Computed values

Ga4N2PAs (space group I-42m), +1% biaxial strain in the (110) plane by r²SCAN -> strain normal to the (110) plane -0.540 %
AlIn3O6 (space group Cm), in the AlGa3O6 lattice by GGA-PBEsol -> mean distance to the nearest neighbour 1.932 Å, mean distance from the In site to its first shell of neighbours 2.072 Å
Hg2STe (space group P-4m2) by Stillinger-Weber (force field) -> volume 29 Å³/atom
Li3Sb (space group P4/mmm) by DFT-LDA -> lowest optical phonon at the zone centre (negative if imaginary) 220.0 cm⁻¹
Ag2CuSn (space group P2_1/m), under biaxial strain of +2.4% in the (001) plane by DFT-LDA (remark: doubtful: the k-mesh, or the interpolation on it, may be too coarse) -> density of states within about 0.2 eV of the Fermi level 0.272 states/eV per atom
MgZnO2 (space group P3m1) by rSCAN -> calculated band gap 2.2 eV; vs observed: Mg0.5Zn0.5O (alloy): band gap = 4.5 eV (film, metastable solid solution)
PtSn4 (space group Ccce) by SevenNet-0 (machine-learned potential) -> volume 25 Å³/atom; vs observed: volume = 23.39 Å³/atom (diffraction)
KTaO3 (space group Pm-3m) by HSE -> calculated smallest direct gap 4.085 eV; vs observed: smallest direct gap = 4.15 eV (295 K, spectroscopic ellipsometry)
GaVSe4 (space group Cmmm) by r²SCAN (remark: doubtful: it includes the strain energy of another functional's geometry) -> formation energy -0.4 eV/atom
spinel LiZnNbO4, under biaxial strain of -1% in the (100) plane by GGA-PBEsol -> volume 11 Å³/atom; vs observed: unstrained LiZnNbO4 (P4322): volume = 11.09 Å³/atom (diffraction)
Pt2GeSi (space group Pmc21), +3% biaxial strain in the (001) plane, other dimensions held by PW91 -> density of states within about 0.2 eV of the Fermi level 0.283 states/eV per atom
YLuAl2O6 (space group P-3m1), +1.2% uniaxial strain along [0001] by SCAN -> volume 12 Å³/atom
TaSSe (space group P63mc) by rev-vdW-DF2 -> volume 21 Å³/atom
TiSi (space group Cmmm), under biaxial strain of +1% in the (100) plane by GGA-PBE -> volume 15 Å³/atom
Li2ZnTiH8 (space group P-1), +3% uniaxial strain along [001], other dimensions held by GGA-PBE -> calculated band gap 1.3 eV
Ni2Cu3 (space group R-3m), uniaxial strain ε = +1% along [0001] by GGA-PBEsol -> mean transverse strain -0.241 %